Computed values

Hf₂TeSe in #26 by HSE06 => computed band gap 0.00 eV
ScInNb2O8 in P21, 2 + 2 superlattice by BLYP => computed band gap 2.51 eV
Pt₂TiZrSi₄ in #38, 1 + 1 superlattice by HSEsol => computed band gap 0.00 eV
Sn4SSe3 in Pm by B3PW91 => computed band gap 1.53 eV [lab value: Sn4SSe3 (alloy, Pnma): band gap 0.99 eV (77 K)]
WTaHf₂Si₂ in #31, 2 + 2 superlattice by AM05 => computed band gap 0.00 eV
RhIrTi in #10, 1 + 1 superlattice by HSE06 => computed band gap 0.00 eV
Cu₃TiHf in #11, 2 + 2 superlattice by PBEsol => computed band gap 0.00 eV
GeZrO₃ in #160 by ωB97X => computed band gap 9.40 eV
AlGaO₃ in #161 by HSE06 => computed band gap 5.89 eV [lab value: AlGaO3 (alloy, R-3c): band gap 6.45 eV (film, XPS energy-loss onset)]
Zn₂Au in #225 by PBEsol => computed band gap 0.00 eV
MgHfZr in P21/m, 2 + 2 superlattice by HSE03 => computed band gap 0.00 eV
sodium niobate in #221 by DD-r²SCANH => computed band gap 3.35 eV [lab value: band gap 3.29 eV (cubic perovskite)]
WTaS₄ in #160, 2 + 2 superlattice by LDA => computed band gap 0.00 eV
CV₂ in #164 by LDA => computed band gap 0.00 eV [lab value: VC0.5 (alloy, orthorhombic, Pbcn): band gap 0 eV (a metal, no gap)]
HgSnSe₂, nanosheet, two layers, parallel, Se over Sn by LDA => computed band gap 0.00 eV
Pd₂LaSbP in #129 by HSE06 => computed band gap 0.00 eV
Y6AsPTe4 in P2/m, 1 + 1 superlattice by revTPSS => computed band gap 0.00 eV
CoTi₂Sb in #11 by HSE06 => computed band gap 0.00 eV
Zn2C in Fm-3m by r2SCAN (remark: doubtful: the gap is so narrow that the bands may be crossed or inverted) => computed band gap 0.10 eV
Al2Se3 in Imm2 by HSE06 => computed band gap 2.47 eV [lab value: Al2Se3 (wurtzite, P63mc): band gap 3.1 eV (298 K)]
ZnMnSr₂O₂SeS in #156, 2 + 2 superlattice by N12-SX => computed band gap 1.91 eV
AlAg₃ in #59 by rev-vdW-DF2 => computed band gap 0.00 eV
CoPt2Al2 in Imm2 by TPSS => computed band gap 0.00 eV
rutile (titanium dioxide) by HSE06 => computed band gap 3.44 eV [lab value: band gap 3.0 eV (rutile)]